Simulation summary

## MnPtGeSi in #4
PET-OMat-S (machine-learned potential) results
ΔEf: -0.30 eV atom⁻¹

## Cu3TeS3Cl in R3m, +0.8% biaxial strain in the (0001) plane
GGA-PBE results
volume per atom: 20.8 Å^3/atom
lab value: unstrained Cu3TeS3Cl (R3m): volume = 20.34 Å³/atom (293 K, diffraction)

## Mg2VO4 in Fd-3m, spins alternating (001) planes
DFT-LDA results
volume per atom: 10.0 Å^3/atom

## tetragonal BaC₂ in #139
GGA-PBE results
remark: without LO-TO splitting
highest Γ-point phonon frequency: 1846 1/cm
lab value: highest zone-centre phonon = 1833 cm⁻¹ (Raman)

## MnFe₂ in #12, +2.4% strain along [001], no Poisson relaxation
DFT-LDA results
net magnetization: 0.00 μ_B/atom

## BHfN₂Cl in #119
DFT-LDA results
C33: 316.0 GPa
C44: 14.68 GPa
Voigt-Reuss-Hill Poisson ratio ν_VRH: 0.402
polycrystalline longitudinal sound velocity: 5.611 km s⁻¹
polycrystalline transverse sound velocity: 2.272 km s⁻¹
ΘD (elastic): 325.5 K

## TiCo in #221
WC results
remark: doubtful
net magnetization: 0.34 μ_B/atom

## Mg₄VN₄ in #215, (110) in-plane biaxial strain of +1.2%
HSE results
largest on-site spin moment: 1.032 μ_B